{"formula": "AuKC₂", "sg": "No. 123", "xc": "HSE12", "theoretical band gap [eV]": 3.15}
{"formula": "Ba2Se3", "sg": "P-1", "case": "(010) surface, 14.7 Å film", "xc": "optB88-vdW", "remark": "doubtful: it includes the strain energy of another functional's geometry", "surface energy σ [J m⁻²]": 0.58}
{"formula": "trinickel silicide", "sg": "No. 139", "xc": "r2SCAN meta-GGA", "cell length a [Å]": 3.494, "cell length c [Å]": 13.68}
{"formula": "germania", "sg": "No. 87", "case": "vanadium dopant on a Ge site, 25% V", "xc": "r2SCAN meta-GGA", "net spin magnetisation per cell [μ_B]": 1, "largest local spin magnetic moment μ_spin [μ_B]": 0.887}
{"formula": "Mg₃SSe₂", "sg": "No. 9", "xc": "r2SCAN meta-GGA", "cell length a [Å]": 7.154, "b [Å]": 12.40, "cell length c [Å]": 7.148}
{"formula": "AgPdZr (112̄0)", "sg": "No. 194", "case": "9.4 Å film", "xc": "HSE12s", "DOS near E_F (about ±0.2 eV) [states/eV per atom]": 0.784}
{"formula": "InZnAg₂ (100)", "sg": "No. 139", "case": "4.1 Å film", "xc": "DFT (PBEsol)", "remark": "doubtful", "DOS near E_F (about ±0.2 eV) [states/eV per atom]": 0.488}
{"formula": "SnCdK₂S₄ (100)", "sg": "No. 5", "case": "17.7 Å film", "xc": "HSE06 hybrid DFT", "theoretical direct band gap [eV]": 2.896}
{"formula": "Cu₄Au (010)", "sg": "No. 71", "case": "7.1 Å film", "xc": "DFT-LDA", "DOS near E_F (about ±0.2 eV) [states/eV per atom]": 0.307}
{"formula": "USiSe", "sg": "No. 139", "case": "neutral Si monovacancy (V_Si), 30-atom cell, from the pure elements", "xc": "DFT (PBEsol)", "defect formation enthalpy ΔH_f [eV]": 2.14}
{"formula": "La2Pt2Au", "sg": "P4/mbm", "case": "(100) surface, 11.5 Å film", "xc": "r2SCAN meta-GGA", "remark": "doubtful", "DOS near E_F (about ±0.2 eV) [states/eV per atom]": 0.599}
{"formula": "Sn₂Ir₂Ba", "sg": "No. 70", "xc": "DFT (PBEsol)", "DOS near E_F (about ±0.2 eV) [states/eV per atom]": 0.645}
{"formula": "RhMn₃Nb₂", "sg": "No. 194", "case": "neutral Mn monovacancy (V_Mn), 36-atom cell", "xc": "DFT (PBEsol)", "DOS near E_F (about ±0.4 eV) [states/eV per atom]": 1.156}
{"formula": "YLaMg", "case": "film, in (100) orientation,, about 8 Å thick, with Zn for the outermost Mg", "xc": "MS1", "work function φ [eV]": 2.98}
{"formula": "In₄AlGaP₂Bi₄", "sg": "No. 21", "xc": "SevenNet-l3i5 (machine-learned potential)", "ΔH_f [eV/atom]": -0.01}
{"formula": "wolframite-type magnesium molybdate (010)", "sg": "No. 13", "case": "17.1 Å film", "xc": "HSE06 hybrid DFT", "VBM depth below vacuum [eV]": 7.88}
{"formula": "zircon-type holmium orthovanadate (110)", "case": "5.0 Å film", "xc": "HSE06 hybrid DFT", "VBM depth below vacuum [eV]": 8.64}
{"formula": "LiAgAl2Se4", "sg": "I-42m", "case": "neutral Ag-on-Al antisite, 40-atom cell", "xc": "HLE17", "theoretical width of the largest electronic gap close to E_F [eV]": 2.467, "theoretical ε(lowest unoccupied) − ε(highest occupied) [eV]": 0.000}
{"formula": "Cu₂AgNi (100)", "sg": "No. 139", "case": "3.7 Å film", "xc": "r2SCAN meta-GGA", "surface energy σ [J m⁻²]": 1.45}
{"formula": "Rh3Zn2Sb", "sg": "P-3m1", "case": "(11-20) surface, 6.5 Å film", "xc": "DFT (PBEsol)", "DOS near E_F (about ±0.2 eV) [states/eV per atom]": 0.611}
{"formula": "InCuNi₂ (100)", "sg": "No. 119", "case": "7.5 Å film", "xc": "DFT (PBEsol)", "work function φ [eV]": 4.58}
{"formula": "ZnGaSnSb3", "sg": "Imm2", "case": "(010) surface, 8.9 Å film", "xc": "r2SCAN meta-GGA", "theoretical band gap [eV]": 0.23}
{"formula": "Ti4Hf3C3N4", "sg": "I4mm", "xc": "HSE06 hybrid DFT", "ΔH_f [eV/atom]": -1.45}
{"formula": "AlZr₆N (112̄0)", "sg": "No. 148", "case": "12.6 Å film", "xc": "r2SCAN meta-GGA", "work function φ [eV]": 3.56}
{"formula": "AuIn2", "sg": "Fm-3m", "case": "Y substituting for In, 1 in 16", "xc": "SOGGA", "remark": "doubtful", "substitutional energy [eV]": -0.91}
{"formula": "Mo₂WNbSi₈", "sg": "No. 123", "xc": "r2SCAN meta-GGA", "cell length a [Å]": 3.219, "cell length c [Å]": 15.85}
{"formula": "SrRhAuGa2", "sg": "P4/nmm", "case": "(110) surface, 6.5 Å film", "xc": "DFT (PBEsol)", "work function φ [eV]": 3.67}
{"formula": "HgSn₃Zn₂Mg₂Te₈", "sg": "No. 5", "xc": "PET-OMAD-S (machine-learned potential)", "remark": "doubtful: the cell and its end members may not have kept one structure", "enthalpy of mixing ΔH_mix from the I4̄2m end members MgZnHg₂Te₄ and MgZnSn₂Te₄ [meV/atom]": 7.397}
{"formula": "RhTiAs", "sg": "No. 216", "xc": "PET-OMAD-S (machine-learned potential)", "average volume per atom [Å3/atom]": 16.5, "expt.": "RhTiAs (Pnma): volume 14.88 Å³/atom (diffraction)"}
{"formula": "Zn₆SeTe₅", "sg": "No. 8", "case": "neutral Zn monovacancy (V_Zn) (site 3 of 6), 36-atom cell, from the pure elements", "xc": "r2SCAN+SOC", "remark": "doubtful: it includes the strain energy of another functional's geometry", "defect formation enthalpy ΔH_f [eV]": 2.40}
{"formula": "CuPt₄Ca₂Ge₃", "sg": "No. 115", "case": "neutral Ca monovacancy (V_Ca), 30-atom cell, from the pure elements", "xc": "DFT (PBEsol)", "defect formation enthalpy ΔH_f [eV]": 3.46}
{"formula": "Sn3Se3S", "sg": "P21/m", "case": "sheet, 1 layer", "xc": "DFT-LDA", "electron affinity (EA) [eV]": 4.83}